{"compound": "Ag₂SCl₆", "space_group": "#12", "method": "PET-MAD-S 1.6 (machine-learned potential)", "mean atomic volume [A^3/atom]": 23.1}
{"compound": "Y₂Ir₂In", "space_group": "#71", "system": "(100) in-plane biaxial strain of -1.5%", "method": "MS-PBEl", "mean atomic volume [A^3/atom]": 21.2}
{"compound": "Hg₂Zn₆S₅Se₃", "space_group": "#156", "method": "r²SCAN", "mean atomic volume [A^3/atom]": 22.2}
{"compound": "TaSn", "space_group": "#198", "method": "PET-OMat-S (machine-learned potential)", "mean atomic volume [A^3/atom]": 20.3}
{"compound": "In₃Te₄", "space_group": "#166", "method": "rVV10", "mean atomic volume [A^3/atom]": 32.4}
{"compound": "CsKLi₂Te₂", "space_group": "#164", "method": "PBEsol", "mean atomic volume [A^3/atom]": 32.1}
{"compound": "Mg2GeO4", "space_group": "I-42m", "method": "rigid-ion Morse (force field)", "remark": "doubtful: it relaxed to a cell whose proportions differ from the given one's by over 8%", "mean atomic volume [A^3/atom]": 13.5, "expt.": "Mg2GeO4 (Fd-3m): volume = 10.01 Å³/atom (diffraction)"}
{"compound": "BaSn₂", "space_group": "#74", "method": "LDA", "mean atomic volume [A^3/atom]": 31.7, "expt.": "BaSn2 (P-3m1): volume = 34.65 Å³/atom (293 K, diffraction)"}
{"compound": "BaPtTeO₆", "space_group": "#149", "method": "r²SCAN", "mean atomic volume [A^3/atom]": 15.5}
{"compound": "Ti₂Pt₂InSb", "space_group": "#122", "method": "PET-OMat-S (machine-learned potential)", "mean atomic volume [A^3/atom]": 20.2}
{"compound": "Rh₃ZnGa₂", "space_group": "#123", "method": "PET-OMat-S (machine-learned potential)", "mean atomic volume [A^3/atom]": 13.9}
{"compound": "SrAuNiZn", "space_group": "#160", "method": "BEEF-vdW", "mean atomic volume [A^3/atom]": 22.8}
{"compound": "orthorhombic bismuth metasilicate", "space_group": "#36", "system": "ε_[100] = -2%, uniaxial", "method": "PET-OMAD-S+D3(BJ) (machine-learned potential)", "mean atomic volume [A^3/atom]": 13.3}
{"compound": "In₂AlP₃", "space_group": "#186", "method": "PBEsol", "mean atomic volume [A^3/atom]": 23.7}
{"compound": "InGaAlP₃", "space_group": "#186", "method": "GAM", "mean atomic volume [A^3/atom]": 22.5}
{"compound": "Ag4Cu4Bi3Sb", "space_group": "P-43m", "method": "MACE-MPA-0 (machine-learned potential)", "mean atomic volume [A^3/atom]": 21.3}